Calculated properties

We ran BEEF-vdW on Au1 Li1 [Pmma, No. 51] (remark: doubtful: it relaxed to a cell whose proportions differ from the given one's by over 8%) and found that its computed VBM–CBM gap is 0.0 eV. When Al2 Br1 Cl1 S2 [Cm, No. 8] ((010) biaxial strain, ε = +1.2%) is calculated with HISS, the computed VBM–CBM gap is 5.0 eV. When Zn4VPN6 [Cm] is calculated with DFT-PBEsol, the computed VBM–CBM gap is 1.1 eV. When ordered In0.5Ga0.5Se [Cm, No. 8] is calculated with DFT-HSE06, the computed VBM–CBM gap is 1.1 eV. When C1 Ga2 S1 [I-42d, No. 122] ((100) biaxial strain, ε = -3.6%) is calculated with DFT-HSE06, the computed VBM–CBM gap is 2.2 eV. When thortveitite-type Sc2Ge2O7 [C2/m, No. 12] ((100) biaxial strain, ε = -0.75%) is calculated with DSH+SOC, the computed VBM–CBM gap is 8.0 eV. We ran HISS on Pb2ZrTiO6 [Cm] (-3% biaxial strain in the (010) plane) and found that its computed VBM–CBM gap is 3.9 eV. When As2 Ga2 In2 P1 Sb1 [Cmm2, No. 35] is calculated with DFT-r2SCAN, the computed VBM–CBM gap is 0.2 eV. When Al1 B1 F8 Mg1 [Cm, No. 8] is calculated with HSE06+D3(BJ), the computed VBM–CBM gap is 9.7 eV. We ran PBEsol+DMFT on Co6Zn3SiGe2 [Cmmm] and found that its computed VBM–CBM gap is 0.0 eV. We ran HISS+SOC on Mo3 S7 Sn1 Te1 [P3m1, No. 156] (uniaxial strain ε = -0.5% along [1-100]) and found that its computed VBM–CBM gap is 0.0 eV. When Al1 O2 S1 Y1 [P4mm, No. 99] is calculated with DFT-HSE06, the computed VBM–CBM gap is 4.7 eV. We ran DFT-HSE06 on C1 Si7 Sn8 [R3m, No. 160] and found that its computed VBM–CBM gap is 0.0 eV. We ran BEEF-vdW on Cd1 F2 I2 Rb2 [I4/mmm, No. 139] and found that its computed VBM–CBM gap is 2.5 eV. We ran MGGAC on Ga1 N3 Sc2 [Pmmm, No. 47] (lattice parameters set to Sc2InN3 values) and found that its computed VBM–CBM gap is 1.3 eV. When Mo1 S2 Se6 Ti2 W1 [Pmm2, No. 25] ((010) biaxial strain, ε∥ = +2%, ε⊥ = 0) is calculated with PBEsol+DMFT, the computed VBM–CBM gap is 0.0 eV. In the lab, unstrained ZnO (P63mc) shows a band gap of 3.4 eV (0 K). We ran DFT-HSE06 on wurtzite ZnO [P63mc] (+2% uniaxial strain along [11-20]) and found that its computed VBM–CBM gap is 2.5 eV. When Hf1 Mg1 N2 [R-3m, No. 166] is calculated with M06, the computed VBM–CBM gap is 3.1 eV. We ran HSEsol on Au1 O2 Rb5 Te1 [P4/mmm, No. 123] (lattice parameters set to K5AuO2Te values) and found that its computed VBM–CBM gap is 2.3 eV. We ran DFT-HSE06 on Sc3 Sn1 [P63/mmc, No. 194] and found that its computed VBM–CBM gap is 0.0 eV. As measured, TaIrSn (F-43m) has an optical gap of 2.4 eV (diffuse reflectance). We ran DD-RSH-CAM on half-Heusler TaIrSn and found that its computed VBM–CBM gap is 1.4 eV. When As2 Rh2 S1 Se1 [Pm, No. 6] is calculated with DFT-r2SCAN, the computed VBM–CBM gap is 0.0 eV. When B1 Mg3 N3 [P4/mmm, No. 123] (uniaxial strain ε = +2% along [001]) is calculated with r²SCANh, the computed VBM–CBM gap is 1.5 eV. When Cu2ZnCdV2O8 [C2/m] (+3% biaxial strain in the (001) plane) is calculated with DFT-HSE06, the computed VBM–CBM gap is 2.6 eV.